Simulation summary

1. BeZn3Te4 (R3m), +6.75% shear strain between [1-100] and [0001]: SCAN calculated band gap 1.73 eV
2. CaO (F-43m): WC volume 17.4 Å³/atom; vs measured: CaO (Fm-3m): volume 13.94 Å³/atom (298 K, diffraction)
3. ordered Al0.5In1.5GeS (C2): LDA (remark: doubtful: the gap is so narrow that the bands may be inverted) mean electron effective mass 0.03 m_e
4. ordered Mg0.5Hg0.5Se (P3m1), same cell size and shape as MgHgS2: HSE06 calculated smallest direct gap 1.230 eV
5. MnRh2Al3 (P4/mmm), +3% biaxial strain in the (110) plane: LDA net magnetic moment 0.39 μB/atom
6. CuIr3 (Cmmm), -1.2% uniaxial strain along [100]: TASK density of states within about 0.2 eV of the Fermi level 1.315 states/eV per atom, mean Fermi velocity 3.747 10⁵ m/s
7. Co2LuLaSi2 (Imma), uniaxially strained by +1.2% along [100]: PET-OMat-S (machine-learned potential) (remark: doubtful: it relaxed to a cell whose proportions differ from the given one's by over 8%) energy relative to the unstrained cell 1.129 meV/atom, uniaxial stress, positive in tension 1.546 GPa
8. AlB2-type MgB2 (P6/mmm), shear strain of +4.5% between the [1-100] and [11-20] directions: PBEsol (remark: without LO-TO splitting) highest zone-center phonon frequency 691 cm-1